Calculated properties

With GFN1-xTB (tight binding), we obtain for ordered Ge$_{0.75}$Si$_{0.25}$ (space group P3m1, no. 156) (remark: without LO-TO splitting) a highest-frequency Γ mode without LO–TO splitting of 324 cm^-1. With revPBE, we obtain for In$_2$AlSbAs$_2$ (space group P3m1, no. 156) (+1.6% biaxial strain in the (0001) plane) an atomic volume of 31.4 Å^3/atom. With HSE06@PBE, we obtain for barium strontium zirconium oxide (BaSrZr$_2$O$_6$) (space group P4/mmm, no. 123) (at 4.5 GPa) a computed minimum direct energy gap of 5.229 eV. Calculations on intermetallic Cu$_2$Al$_3$ (space group P-3m1, no. 164) (+1.6% biaxial strain in the (0001) plane) with PBE yield a cell length a of 4.209 Å, a lattice parameter c of 5.011 Å, a density ρ of 4.494 g/cc, a mean nearest-neighbour distance of 2.478 Å, a minimum first-shell coordination distance d$_{min}$ of Cu of 2.459 Å and a largest Cu–ligand distance in the first coordination shell of 2.899 Å. Measurements on unstrained Cu2Al3 (τ3, P-3m1) find a = 4.106, c = 5.094 Å. With r²SCAN, we obtain for intermetallic PtHg$_2$ (space group P4/mmm, no. 123) (+3% uniaxial strain along [110]) a density of states within about 0.2 eV of the Fermi energy of 0.321 states/eV per atom, a strain energy E$_s$ of 1.778 meV atom⁻¹ and an axial stress under uniaxial loading (tensile positive) of 0.961 GPa. With optB88-vdW, we obtain for Ge3BrI5 (space group P3m1) an atomic volume of 36.5 Å^3/atom. Calculations on indium lithium selenide (InLiSe) (space group P4/mmm, no. 123) with PBE yield a B$_0$ of 24 GPa. With PBE, we obtain for MgTi2O4 (space group Fd-3m) an atomic volume of 11.1 Å^3/atom. With optB88-vdW, we obtain for Ga$_2$AlAsSb$_2$ (space group Imm2, no. 44) (+4.5% shear strain between [001] and [100]) a strain energy E$_s$ of 6.788 meV atom⁻¹ and a shear stress component of 1.733 GPa. Calculations on ZnAl$_2$P$_2$I$_2$ (space group C2, no. 5) (-1% biaxial strain in the (001) plane) with HSE06@PBE yield a computed minimum direct energy gap of 2.393 eV. With PBEsol, we obtain for LaP5 (space group P21/m) (-1.5% biaxial strain in the (001) plane) (remark: doubtful: this method may have relaxed the cell to another structure than the given one) an atomic volume of 19.3 Å^3/atom. With PBEsol, we obtain for Sb3GaAs4 (space group P3m1) (at 1 GPa) a ΔV/V$_0$ of -3.256 %. Calculations on SnO2 (space group P6222) (on the lattice of TiO2) with HSE03 yield a computed minimum direct energy gap of 3.656 eV. Measurements on unstrained SnO2 (P42/mnm) find a band gap of 3.5 eV (approximate). Calculations on cubic PbTiO3 (space group Pm-3m) with r²SCAN yield a B$_0$ of 193 GPa. When PbTiO3 (tetragonal perovskite, P4mm) is measured, the bulk modulus is 85.7 GPa (X-ray diffraction). With LDA (VWN), we obtain for intermetallic Ti$_3$Zn (space group Pmm2, no. 25) (-0.75% biaxial strain in the (001) plane) a density of states within about 0.2 eV of the Fermi energy of 1.072 states/eV per atom and an average Fermi velocity of 1.562 10⁵ m/s. Calculations on intermetallic Al$_2$Ni (space group P-3m1, no. 164) with MACE-MPA-0 (machine-learned potential) yield an atomic volume of 13.8 Å^3/atom. Calculations on tin hafnium oxide (SnHfO$_4$) (space group Cmmm, no. 65) with GW (G0W0@PBE) yield a computed E$_g$ of 3.96 eV. With LAK, we obtain for SnPb3 (space group Fm-3m) (on the lattice of ZnPb3) (remark: doubtful) an average Fermi velocity of 11.01 10⁵ m/s. With PBE, we obtain for hafnium tungsten oxide (HfWO$_4$) (space group Pc, no. 7) (+1.6% biaxial strain in the (010) plane) a largest Hf–ligand distance in the first coordination shell of 2.209 Å and a strain along the (010) plane normal of -1.451 %. Calculations on silver lithium nitride (AgLi$_2$N) (space group P4/mmm, no. 123) with PBEsol yield a cell length a of 3.908 Å, a lattice parameter c of 4.089 Å, a density ρ of 3.611 g/cc and a mean nearest-neighbour distance of 1.976 Å. With PBE+U, we obtain for gadolinium silver germanide (GdAg$_6$Ge$_4$) (space group Amm2, no. 38) an atomic volume of 19.6 Å^3/atom. Calculations on MgZr$_2$N$_3$I (space group P4/mmm, no. 123) with PBEsol yield a density of states within about 0.2 eV of the Fermi energy of 0.222 states/eV per atom, an arithmetic mean of the Voigt and Reuss shear moduli of 57.06 GPa, an isotropic Young's modulus in the Voigt–Reuss–Hill (VRH) scheme of 146.5 GPa, a C$_{11}$ of 311.2 GPa, a C$_{12}$ of 124.4 GPa and a C$_{13}$ of 30.33 GPa. With LDA, we obtain for GaInNSb (space group R3m) (remark: doubtful: it includes the strain energy of another functional's geometry) a heat of formation of -0.19 eV atom⁻¹. Calculations on In$_2$GaPAs$_2$ (space group Cm, no. 8) with SCAN yield a directionally averaged hole effective mass (harmonic mean) of 0.085 m_0. Calculations on BiSeI (space group Pnma, no. 62) (-0.8% uniaxial strain along [010]) with PBE+D3(BJ) (remark: doubtful) yield a directionally averaged hole effective mass (harmonic mean) of 0.585 m_0. With HSE06+D3(BJ), we obtain for ordered Ge$_{0.75}$Si$_{0.25}$O$_2$ (space group Cmmm, no. 65) (remark: doubtful: it includes the strain energy of another functional's geometry) a configurational energy (Immm ordering taken as zero) of -3.407 meV atom⁻¹. With r²SCAN, we obtain for In4NAs3 (space group Cmmm) a computed E$_g$ of 0.00 eV. Calculations on intermetallic RuNi (space group R-3m, no. 166) (+0.8% biaxial strain in the (0001) plane) with SCAN yield a density of states within about 0.2 eV of the Fermi energy of 1.074 states/eV per atom and an average Fermi velocity of 4.434 10⁵ m/s. With PBE, we obtain for ZnSiO3 (space group Ibam) (-1.2% uniaxial strain along [001]) an atomic volume of 14.4 Å^3/atom. Experiment gives unstrained ZnSiO3 (C2/c) a volume of 11.05 Å³/atom (diffraction). With PBEsol, we obtain for tetragonal LiH$_2$N a computed minimum direct energy gap of 3.480 eV. Calculations on Mg2CoBiO6 (space group Cmcm) with PBE+U yield a cell length a of 8.056 Å, a cell length b of 11.75 Å and a lattice parameter c of 5.583 Å. Calculations on rhombohedral WS$_2$ with SevenNet-l3i5+D3(BJ) (machine-learned potential) yield a C$_{44}$ of 15.30 GPa and a ν (Hill average) of 0.281.